Simulation summary

When Pr3Rh2Sn7 (Cmmm) is calculated with r2SCAN meta-GGA, the atomic volume is 25.2 Å³ per atom.
We ran r²SCAN+rVV10 on BiSb3Te6 (R3m) and found that its atomic volume is 33.4 Å³ per atom.
We ran HSEsol on CdSb-type ZnAs and found that its atomic volume is 19.0 Å³ per atom. As measured, it has a volume of 19.46 Å³/atom (100 K, diffraction).
We ran HSE06 hybrid DFT on Bi2O2(SO4) (P21/c) and found that its atomic volume is 16.1 Å³ per atom.
We ran r2SCAN meta-GGA on Be2(BO3)F (R-3c) and found that its atomic volume is 10.1 Å³ per atom. In experiments on Be2(BO3)F (R-3c), the volume is 10.16 Å³/atom (153 K, diffraction).
We ran r²SCANh on KTbZnTe3 (Cmcm) and found that its atomic volume is 33.6 Å³ per atom.
When CsZn4P3 (P4/mmm) is calculated with r²SCAN+rVV10, the atomic volume is 21.0 Å³ per atom. Experiment gives CsZn4P3 (P4/mmm) a volume of 21.56 Å³/atom (200 K, diffraction).
We ran r2SCAN meta-GGA on Na2AlF5 (Cmcm) and found that its atomic volume is 13.5 Å³ per atom.
When Hf2Ni2Si3 (C2/m) is calculated with r2SCAN meta-GGA, the atomic volume is 14.7 Å³ per atom.
We ran B3LYP on AgAlTe2 (I-42d) and found that its atomic volume is 32.4 Å³ per atom. As measured, it has a volume of 29.31 Å³/atom (diffraction).
When Mg5O2(AsO4)2 (P-1) (no spin) is calculated with r²SCAN+U, the atomic volume is 12.0 Å³ per atom.
We ran r²SCAN+rVV10 on Sb3Te2Se2 (C2/m) and found that its atomic volume is 30.5 Å³ per atom.